LaOBr in P4/nmm; DFT-r2SCAN; ω_max(Γ) without LO-TO splitting 454 cm-1; position of the strongest Raman peak between 120 and 400 cm⁻¹ 313 cm-1; dS/dΩ of the strongest Raman line within 120–400 cm⁻¹ 143.9 10⁻⁹ per cm and steradian; total Raman scattering efficiency in the 120–400 cm⁻¹ range (excluding LO modes) 167.9 10⁻⁹ per cm and steradian; fraction of the full spectrum's integrated Raman intensity due to the strongest line from 120 to 400 cm⁻¹ 30 %
Ir₂KP₂ in I4/mmm; DFT-r2SCAN; ω_max(Γ) without LO-TO splitting 427 cm-1; min. optical phonon freq. 93 cm-1; K vibrational wavenumber (in phase with its own images) 101 cm-1
HfNa₂Cl₆ in P-31m; r2SCAN+rVV10; ω_max(Γ) without LO-TO splitting 321 cm-1; position of the strongest Raman peak between 120 and 400 cm⁻¹ 188 cm-1; dS/dΩ of the strongest Raman line within 120–400 cm⁻¹ 95.4 10⁻⁹ per cm and steradian; total Raman scattering efficiency in the 120–400 cm⁻¹ range (excluding LO modes) 251.7 10⁻⁹ per cm and steradian; integrated intensity of the dominant Raman line in the 120 to 400 cm⁻¹ window normalised to the sum over all lines above 50 cm⁻¹ (LO lines excluded) 37 %
TlKCl₄ in I4₁/a; r2SCAN+rVV10; ω_max(Γ) without LO-TO splitting 285 cm-1; position of the strongest Raman peak between 120 and 400 cm⁻¹ 279 cm-1; dS/dΩ of the strongest Raman line within 120–400 cm⁻¹ 806.2 10⁻⁹ per cm and steradian; total Raman scattering efficiency in the 120–400 cm⁻¹ range (excluding LO modes) 1064.7 10⁻⁹ per cm and steradian; fraction of the full spectrum's integrated Raman intensity due to the strongest line from 120 to 400 cm⁻¹ 51 %
Mg₂SrAs₂ in P-3m1; r2SCAN+rVV10; ω_max(Γ) without LO-TO splitting 276 cm-1; scattering efficiency S of the strongest band at Raman shifts above 50 cm⁻¹ 425.1 10⁻⁹ per cm and steradian; differential Raman cross-section per unit volume summed over all non-LO lines above 50 cm⁻¹ 1057.1 10⁻⁹ per cm and steradian; integrated intensity of the strongest Raman mode normalized to the total spectral area 40 %
CaLaH5 in R-3m; DFT-r2SCAN; ω_max(Γ) without LO-TO splitting 1149 cm-1; strongest IR peak wavenumber 608 cm-1; IR intensity ratio I_max/ΣI 45 %; maximum IR mode intensity 8547 km/mol per formula unit; total IR intensity per unit volume 222.12 km/mol per Å³
NiLi₂Ge₂ in I4₁/amd; DFT-r2SCAN; ω_max(Γ) without LO-TO splitting 480 cm-1; min. optical phonon freq. 99 cm-1; root-mean-square vibrational frequency 270 cm-1
SnHg₂F₆ in C2/m; r2SCAN+rVV10; ω_max(Γ) without LO-TO splitting 591 cm-1; position of the strongest Raman peak between 120 and 400 cm⁻¹ 186 cm-1; dS/dΩ of the strongest Raman line within 120–400 cm⁻¹ 346.8 10⁻⁹ per cm and steradian; total Raman scattering efficiency in the 120–400 cm⁻¹ range (excluding LO modes) 456.8 10⁻⁹ per cm and steradian; integrated intensity of the dominant Raman line in the 120 to 400 cm⁻¹ window normalised to the sum over all lines above 50 cm⁻¹ (LO lines excluded) 36 %
CuCoK₂H₆ in I4/mmm; DFT-r2SCAN; ω_max(Γ) without LO-TO splitting 1841 cm-1; strongest IR peak wavenumber 1371 cm-1; IR intensity ratio I_max/ΣI 67 %; maximum IR mode intensity 10419 km/mol per formula unit; total IR intensity per unit volume 141.55 km/mol per Å³
Li5Tl2 in R-3m; DFT-r2SCAN; ω_max(Γ) without LO-TO splitting 346 cm-1; min. optical phonon freq. 47 cm-1; root-mean-square vibrational frequency 236 cm-1
SiOSe in P2₁/c; r2SCAN+rVV10; ω_max(Γ) without LO-TO splitting 1118 cm-1; position of the strongest Raman peak between 120 and 400 cm⁻¹ 242 cm-1; dS/dΩ of the strongest Raman line within 120–400 cm⁻¹ 351.8 10⁻⁹ per cm and steradian; total Raman scattering efficiency in the 120–400 cm⁻¹ range (excluding LO modes) 699.0 10⁻⁹ per cm and steradian; fraction of the full spectrum's integrated Raman intensity due to the strongest line from 120 to 400 cm⁻¹ 33 %
Au₂LuSi₂ in I4/mmm; DFT-r2SCAN; ω_max(Γ) without LO-TO splitting 515 cm-1; min. optical phonon freq. 37 cm-1; Lu vibrational wavenumber (in phase with its own images) 68 cm-1
LiTlCl4 in I-4; r2SCAN+rVV10; ω_max(Γ) without LO-TO splitting 358 cm-1; position of the strongest Raman peak between 120 and 400 cm⁻¹ 284 cm-1; dS/dΩ of the strongest Raman line within 120–400 cm⁻¹ 1146.3 10⁻⁹ per cm and steradian; total Raman scattering efficiency in the 120–400 cm⁻¹ range (excluding LO modes) 1517.5 10⁻⁹ per cm and steradian; fraction of the full spectrum's integrated Raman intensity due to the strongest line from 120 to 400 cm⁻¹ 42 %
BaS₂ in I4/mcm; r2SCAN+D3; ω_max(Γ) without LO-TO splitting 486 cm-1; Raman shift of the most intense peak 479 cm-1; scattering efficiency S of the strongest band at Raman shifts above 50 cm⁻¹ 441.4 10⁻⁹ per cm and steradian; area fraction of the most intense Raman band among all bands above 50 cm⁻¹ (excluding longitudinal modes) 43 %; differential Raman cross-section per unit volume summed over all non-LO lines above 50 cm⁻¹ 1021.9 10⁻⁹ per cm and steradian; vs experiment: BaS2 (C2/c): highest zone-centre phonon 474 cm⁻¹ (nanostructure, Raman)
Zn₂Rh₅Y₂ in R-3m; DFT-r2SCAN; ω_max(Γ) without LO-TO splitting 305 cm-1; min. optical phonon freq. 43 cm-1; Y vibrational wavenumber (in phase with its own images) 123 cm-1
NbPS in Immm; DFT-r2SCAN; ω_max(Γ) without LO-TO splitting 424 cm-1; min. optical phonon freq. 137 cm-1; root-mean-square vibrational frequency 263 cm-1
Ti₂CdBaO₆ in R3; DFT-r2SCAN; ω_max(Γ) without LO-TO splitting 790 cm-1; position of the strongest Raman peak between 120 and 400 cm⁻¹ 301 cm-1; dS/dΩ of the strongest Raman line within 120–400 cm⁻¹ 1785.9 10⁻⁹ per cm and steradian; total Raman scattering efficiency in the 120–400 cm⁻¹ range (excluding LO modes) 4856.2 10⁻⁹ per cm and steradian; integrated intensity of the dominant Raman line in the 120 to 400 cm⁻¹ window normalised to the sum over all lines above 50 cm⁻¹ (LO lines excluded) 27 %
RaCO₃ in Pmmn; DFT-r2SCAN; ω_max(Γ) without LO-TO splitting 1440 cm-1; position of the strongest Raman peak between 120 and 400 cm⁻¹ 143 cm-1; dS/dΩ of the strongest Raman line within 120–400 cm⁻¹ 99.5 10⁻⁹ per cm and steradian; total Raman scattering efficiency in the 120–400 cm⁻¹ range (excluding LO modes) 125.8 10⁻⁹ per cm and steradian; fraction of the full spectrum's integrated Raman intensity due to the strongest line from 120 to 400 cm⁻¹ 51 %
BiOF in P2₁3; DFT-r2SCAN; ω_max(Γ) without LO-TO splitting 532 cm-1; position of the strongest Raman peak between 120 and 400 cm⁻¹ 232 cm-1; dS/dΩ of the strongest Raman line within 120–400 cm⁻¹ 273.2 10⁻⁹ per cm and steradian; total Raman scattering efficiency in the 120–400 cm⁻¹ range (excluding LO modes) 573.6 10⁻⁹ per cm and steradian; fraction of the full spectrum's integrated Raman intensity due to the strongest line from 120 to 400 cm⁻¹ 20 %
Sn₃F₈ in P2₁/c; r2SCAN+rVV10; ω_max(Γ) without LO-TO splitting 581 cm-1; dS/dΩ of the strongest Raman line within 120–400 cm⁻¹ 12.1 10⁻⁹ per cm and steradian; total Raman scattering efficiency in the 120–400 cm⁻¹ range (excluding LO modes) 77.9 10⁻⁹ per cm and steradian; fraction of the full spectrum's integrated Raman intensity due to the strongest line from 120 to 400 cm⁻¹ 3 %
Rh₄K₂P₃ in I4/mmm; DFT-r2SCAN; ω_max(Γ) without LO-TO splitting 395 cm-1; min. optical phonon freq. 54 cm-1; K vibrational wavenumber (in phase with its own images) 107 cm-1
Nb₂SrO₆ in P-3; DFT-r2SCAN; ω_max(Γ) without LO-TO splitting 778 cm-1; position of the strongest Raman peak between 120 and 400 cm⁻¹ 127 cm-1; dS/dΩ of the strongest Raman line within 120–400 cm⁻¹ 237.5 10⁻⁹ per cm and steradian; total Raman scattering efficiency in the 120–400 cm⁻¹ range (excluding LO modes) 545.8 10⁻⁹ per cm and steradian; integrated intensity of the dominant Raman line in the 120 to 400 cm⁻¹ window normalised to the sum over all lines above 50 cm⁻¹ (LO lines excluded) 17 %
NiTa₂H in I4/mcm; DFT-r2SCAN; ω_max(Γ) without LO-TO splitting 1307 cm-1; min. optical phonon freq. 74 cm-1; H vibrational wavenumber (in phase with its own images) 1297 cm-1
GaAgCs₂F₆ in P6₃mc; r2SCAN+rVV10; ω_max(Γ) without LO-TO splitting 546 cm-1
Au₄YLi in F-43m; DFT-r2SCAN; ω_max(Γ) without LO-TO splitting 223 cm-1; min. optical phonon freq. 25 cm-1; Y vibrational wavenumber (in phase with its own images) 99 cm-1
AlYBr₆ in R3; r2SCAN+rVV10; ω_max(Γ) without LO-TO splitting 302 cm-1; position of the strongest Raman peak between 120 and 400 cm⁻¹ 168 cm-1; dS/dΩ of the strongest Raman line within 120–400 cm⁻¹ 267.7 10⁻⁹ per cm and steradian; total Raman scattering efficiency in the 120–400 cm⁻¹ range (excluding LO modes) 339.9 10⁻⁹ per cm and steradian; fraction of the full spectrum's integrated Raman intensity due to the strongest line from 120 to 400 cm⁻¹ 62 %
Ni₃LaH₆ in R-3m; DFT-r2SCAN; ω_max(Γ) without LO-TO splitting 1406 cm-1; min. optical phonon freq. -92 cm-1
KCO₃ in P-1; DFT-r2SCAN; ω_max(Γ) without LO-TO splitting 1753 cm-1; position of the strongest Raman peak between 700 and 1400 cm⁻¹ 838 cm-1; dS/dΩ of the strongest Raman line within 700–1400 cm⁻¹ 199.4 10⁻⁹ per cm and steradian; total Raman scattering efficiency in the 700–1400 cm⁻¹ range (excluding LO modes) 388.3 10⁻⁹ per cm and steradian; fraction of the full spectrum's integrated Raman intensity due to the strongest line from 700 to 1400 cm⁻¹ 33 %
NaKB₂O₄ in R3; DFT-r2SCAN; ω_max(Γ) without LO-TO splitting 1571 cm-1; strongest IR peak wavenumber 1232 cm-1; IR intensity ratio I_max/ΣI 35 %; maximum IR mode intensity 1643 km/mol per formula unit; total IR intensity per unit volume 46.94 km/mol per Å³
GaInMgS₄ in R3m; r2SCAN+rVV10; ω_max(Γ) without LO-TO splitting 448 cm-1; Raman shift of the most intense peak 108 cm-1; scattering efficiency S of the strongest band at Raman shifts above 50 cm⁻¹ 1168.2 10⁻⁹ per cm and steradian; differential Raman cross-section per unit volume summed over all non-LO lines above 50 cm⁻¹ 3343.1 10⁻⁹ per cm and steradian; area fraction of the most intense Raman band among all bands above 50 cm⁻¹ (excluding longitudinal modes) 35 %
PtCs₂F₆ in P-3m1; r2SCAN+rVV10; ω_max(Γ) without LO-TO splitting 583 cm-1; strongest IR peak wavenumber 559 cm-1; IR intensity ratio I_max/ΣI 57 %; maximum IR mode intensity 750 km/mol per formula unit; total IR intensity per unit volume 8.21 km/mol per Å³; vs experiment: highest zone-centre phonon 590.7 cm⁻¹ (low-temperature Raman)
hexagonal LaO₃H₃ in P6₃/m; DFT-r2SCAN; ω_max(Γ) without LO-TO splitting 3795 cm-1; strongest IR peak wavenumber 115 cm-1; IR intensity ratio I_max/ΣI 44 %; maximum IR mode intensity 1310 km/mol per formula unit; total IR intensity per unit volume 41.46 km/mol per Å³; vs experiment: highest zone-centre phonon 3616 cm⁻¹ (hexagonal, powder, FT-IR)